First-principles data

Compound; Space group; Case; Method; V/N [Å³/atom]; experimental value
cubic intermetallic KSn2; Fd-3m, cubic; -; SevenNet-0 (machine-learned potential); 32.7; -
w-boron nitride; -; -; DFT (LDA); 5.7; BN (F-43m): volume 5.91 Å³/atom (diffraction)
hexagonal tantalum molybdenum sulfide (TaMoS4); P-6m2, hexagonal; +1% (0001) biaxial strain; PBE+D3(BJ); 18.4; -
tetragonal SiGe5N8; I-4, tetragonal; +0.75% (001) biaxial strain; DFT-PBEsol; 11.2; -
rhombohedral silver copper oxide (AgCu3O2); R-3m, rhombohedral; pressure: 8 GPa; MACE-MPA-0+D3(BJ) (machine-learned potential); 12.8; -
hexagonal tantalum chromium nitride (TaCr5N6); P-6m2, hexagonal; +3% (0001) biaxial strain; MACE-MPA-0 (machine-learned potential); 9.1; -
orthorhombic barium strontium hafnium oxide (BaSrHf2O6); Pmm2, orthorhombic; -; MACE-MPA-0 (machine-learned potential); 14.5; -
tetragonal SiSn; I-4m2, tetragonal; pressure: 2 GPa; DFT-PBEsol; 20.5; -